First-principles data

DFT-r2SCAN gives LaLuAu4Cd2 (P4/mmm, no. 123) a magnetic moment of 0.00 μB per atom.
DFT-r2SCAN predicts that CaTaN2 (P63/mmc, no. 194) (remark: the magnetic order is undecided) has a maximum local magnetic moment of 0.21 μ_B, a μ_0M_s of 0.14 T, an unsigned degree of spin polarisation at EF of 33 % and a magnetic energy difference ΔE = E_other − EFM (lowest-energy other order) of 2.7 meV per magnetic atom.
r2SCAN, of the electrons alone predicts that ThO(CO3) (Pmm2, no. 25) has a birefringence of 0.071 and a refractive index (RI) of 1.734.
r2SCAN+rVV10 gives CsNb2CSe2 (P4/mmm, no. 123) (remark: the magnetic order is undecided) a magnetic moment of 0.00 μB per atom.
DFT-r2SCAN gives PdIn (P6/mmm, no. 191) an E_f of -0.55 eV per atom. Experimentally, PdIn (Pm-3m) has a formation enthalpy of -122.8 kJ/mol (powder, 320 K, liquid-tin solution calorimetry).
DFT-r2SCAN predicts that Ba2Nb2O7 (Cmc21) has a calculated minimum direct band gap of 3.60 eV.
DFT-r2SCAN gives La3TlN (Pm-3m, no. 221) an electrical resistivity at 300 K of 41.9 μΩ cm.
DFT-r2SCAN predicts that GaAlO3 (R-3, no. 148) has a CBM effective mass of 0.35 m0.
r2SCAN+rVV10 predicts that Ba2HgAs2 (Pmm2, no. 25) has a V/N of 32.2 Å^3/atom.
DFT-r2SCAN gives YCoAl2 (Cmcm, no. 63) a signed spin polarisation of the current (majority +, minority −) of 0.0 %, a smallest principal plasma frequency of 2.95 eV, a maximum plasma frequency over all directions of 4.21 eV, a ρλ product of 13.7 10⁻¹⁶ Ω m², a (ρλ)_min (best transport axis) of 10.6 10⁻¹⁶ Ω m² and a ρ0λ along the worst transport axis of 19.3 10⁻¹⁶ Ω m².
DFT-r2SCAN gives CaIr3BeB (P-6m2, no. 187) a ρ_calc of 12.86 g/cm³, an energy relative to competing phases of 75 meV atom⁻¹, an atomization energy per atom of 6.15 eV per atom and a DOS at the Fermi level of 0.30 per eV per atom.
DFT-r2SCAN predicts that HfIrZn (Cmcm, no. 63) has a calculated band-gap energy of 0.00 eV.
HSE06 with spin-orbit coupling predicts that Ga4P3SCl (Pmn21) has a calculated band-gap energy of 2.55 eV.
DFT-r2SCAN predicts that K7Li4Ca4Au4 (I4/mmm, no. 139) has a ρ_calc of 2.78 g/cm³, an energy relative to competing phases of 43 meV atom⁻¹, an atomization energy per atom of 2.16 eV per atom and a DOS at the Fermi level of 0.56 per eV per atom.
DFT-PBEsol gives ScCdP8 (P-1, no. 2) a ρ_calc of 3.46 g/cm³ and a DOS at the Fermi level of 0.25 per eV per atom.
DFT-r2SCAN gives half-Heusler ScPtBi a ρ_calc of 10.92 g/cm³, an energy relative to competing phases of -169 meV atom⁻¹, an atomization energy per atom of 5.06 eV per atom and a DOS at the Fermi level of 0.01 per eV per atom.